Simulation summary

formula; symmetry; system; theory; remark; result; lab value
Sb₃InO₄Se₂; Amm2; -; DFT-PBEsol; -; ΔE_f -1.03 eV per atom; -
Co₇MgO₈; P3m1; +0.75% uniaxial strain along [0001]; DFT-PBE; not the ground state; "unit-cell parameter a 3.230 Å; lattice parameter c 21.02 Å; theoretical density 4.939 g/cm³; mean nearest-neighbor separation 1.969 Å; distance from cobalt to the closest atom in its first coordination shell 1.963 Å; maximum first-shell bond length around cobalt 2.004 Å"; -
2H-CuGaO2; P63/mmc; +3% biaxial strain in the (0001) plane, other dimensions held; RPBE; doubtful; reciprocal of the direction-averaged inverse hole effective mass 3.550 m_0; -
Zn₄Te₃O; P4̄3m; -; DFT-PBEsol; doubtful; N(E) within ~0.2 eV of E_F 0.138 states/eV per atom; -
GeSi₅N₈; I4̄; -1.5% uniaxial strain along [110]; DFT (LDA); -; "lattice parameter c 6.575 Å; theoretical density 3.990 g/cm³; mean nearest-neighbor separation 1.736 Å; distance from germanium to the closest atom in its first coordination shell 1.818 Å; maximum first-shell bond length around germanium 1.822 Å; strain averaged over the two transverse directions 0.403 %"; -
ferroelectric LiNbO3; R3c; -1.5% uniaxial strain along [11-20]; DFT-PBE; without LO-TO splitting; highest optical phonon frequency at Γ 860 cm-1; unstrained LiNbO3 (R-3): highest zone-centre phonon 738 cm⁻¹ (powder, Raman scattering)
NaCl-type scandium monosulfide; -; -; PET-OMAD-S (machine-learned potential); -; volume 17.0 Å³ per atom; volume 17.23 Å³/atom (diffraction)
lithium sulfide; P4₂/mnm; -; PBEsol+D3(BJ); -; volume 17.2 Å³ per atom; Li2S (Fm-3m): volume 15.62 Å³/atom (diffraction)
Zn₂SeTe; P2; -; DFT-PBEsol; -; volume 22.6 Å³ per atom; -
LiNi2BiO4; C2/m; -; PBE+U; -; magnetic moment per atom 0.25 μB/atom; -
NiCdLiF₆; P3̄1c; -; PBE+U; -; maximum atom-resolved spin moment 2.330 μ_B; -
Sm2Co3Zn9; Cmcm; -; DFT-PBE; -; ΔE_f -0.17 eV per atom; -
Nb₂Si₂Ge₃C; Fmm2; -; DFT-PBE; -; ΔE_f 0.27 eV per atom; -
MnCdSeTe; Cm; -; hybrid DFT (HSE06); -; magnetic moment per atom 0.00 μB/atom; -
BiP; P-6m2; -; LDA (VWN); -; calculated bandgap energy 0.00 eV; -
TlPdYO₄; I4mm; on the lattice of YPdInO4; DFT-PBE; doubtful; N(E) within ~0.2 eV of E_F 0.077 states/eV per atom; -